Simulation summary

Formula & Symmetry & Case & Method & Remark & Volume [Å^3/atom] & expt. \\
\hline
WNi4Al3 & I4/mmm & - & HSE06 & - & 12.3 & - \\
Lu1 Si1 & Cmcm & - & HSE06 & - & 20.1 & - \\
wurtzite CdTe & P63mc & - & PBEsol & - & 34.2 & CdTe (F-43m): volume 34.01 Å³/atom (diffraction) \\
Ge1 La1 Ni1 & P4/nmm & - & PET-OMat-S (machine-learned potential) & - & 21.0 & - \\
Al1 Mn2 & Fmmm & - & rev-vdW-DF2 & - & 11.4 & - \\
Al1 Lu1 O8 Ta2 & Cmmm & - & PBEsol & - & 11.5 & - \\
Mg2 Pb3 S3 Se2 & R$\bar{3}$m & +1% biaxial strain in the (10-10) plane & HSE06 & - & 24.3 & - \\
Cd3Hg3S4Se2 & P3m1 & - & vdW-DF3-opt2 & - & 26.8 & - \\
Ca2ZnY & P4mm & - & PET-OMAD-S (machine-learned potential) & - & 30.1 & - \\
chalcopyrite AgGaTe$_2$ & - & - & PBEsol & doubtful & 29.8 & volume 29.51 Å³/atom (diffraction) \\
A15 Mo3Ge & Pm-3n & - & PBEsol & - & 14.8 & - \\
Nb3B4 & Immm & - & optPBE-vdW & - & 10.6 & volume 10.97 Å³/atom (diffraction) \\
Al2 As1 In1 P2 & I$\bar{4}$m2 & - & r2SCAN & - & 22.9 & - \\
Al1 Hf1 Ti6 & P$\bar{6}$m2 & - & PET-MAD-S 1.6 (machine-learned potential) & - & 17.8 & - \\
F3 Na3 O3 W1 & R3 & +1.2% uniaxial strain along [0001] & r2SCAN & - & 13.3 & - \\
Ni1 O3 Pb1 & R3c & - & PBEsol & doubtful: the cells may be in different spin or electronic states, so their differences needn't come from the stated change & 10.9 & - \\
β1-Cu3Al & Fm-3m & -1.5% uniaxial strain along [111] & r2SCAN+D3(BJ) & - & 11.7 & - \\
Fr2PdH6 & Fm-3m & at 2 GPa & PBEsol & - & 18.2 & - \\
Cd6 Hf1 O8 & Fm$\bar{3}$m & - & SevenNet-0 (machine-learned potential) & - & 14.3 & - \\
Cu1 Hf1 Sc2 & P4/mmm & -0.5% uniaxial strain along [001] & LDA & - & 18.5 & - \\
ordered AgBTe$_{0.5}$SSe$_{0.5}$ & C2 & - & PBEsol & - & 17.9 & - \\
ordered ScGa$_{0.5}$Al$_{0.5}$ & Pmma & - & PBEsol & - & 18.4 & - \\
Ag3 Au1 Sc4 & P4/mmm & - & HSE06 & - & 20.1 & - \\
O4 Os1 & I$\bar{4}$2m & at 8 GPa & SCAN+rVV10 & - & 12.0 & O4 Os1 (C2) at ambient pressure: volume 16.43 Å³/atom (diffraction) \\